Simulation summary

crystal	space group	system	theory	remark	result	lab value
ordered Cs$_{0.5}$K$_{0.5}$IO$_{3}$	Pm, #6	+1.5% biaxial strain in the (001) plane, other dimensions held	PBEsol	-	hole mass (harmonic mean over directions) 0.731 m_e; energy relative to the unstrained cell 1.150 meV/atom; mean in-plane stress, positive in tension 0.915 GPa	-
K$_{2}$LiAg$_{3}$V$_{2}$O$_{8}$	P-4, #81	-2% biaxial strain in the (001) plane	PBEsol	doubtful	hole mass (harmonic mean over directions) 1.585 m_e	-
3R-MoSe$_{2}$	-	+2% uniaxial strain along [0001]	r2SCAN+D3(BJ)	-	hole mass (harmonic mean over directions) 0.965 m_e; energy relative to the unstrained cell 0.853 meV/atom; uniaxial stress, positive in tension 0.793 GPa	MoSe2 (P63/mmc): hole mass 0.6 m_e (monolayer, 80 K, micro-ARPES)
C10H10Br2N2	P-1	at 1 GPa	rVV10	-	hole mass (harmonic mean over directions) 2.801 m_e	-
RbKTiCl$_{6}$	I-4, #82	on the lattice of RbKZrCl6	LDA	doubtful	hole mass (harmonic mean over directions) 3.068 m_e	-
BaAg$_{2}$SiS$_{3}$Se	P2$_{1}$, #4	-	r2SCAN	-	hole mass (harmonic mean over directions) 0.515 m_e; energy relative to the Cm order 0.052 meV/atom	-
PNi2GaO6	R3	-	PBEsol	-	hole mass (harmonic mean over directions) 3.029 m_e; shear modulus (Hill average) 80.11 GPa; Young's modulus (Hill average) 213.0 GPa; elastic constant C11 366.0 GPa; elastic constant C12 172.7 GPa	-
ordered Ca$_{0.2}$Sr$_{0.8}$O	C2/m, #12	-	r2SCAN	-	hole mass (harmonic mean over directions) 0.887 m_e	-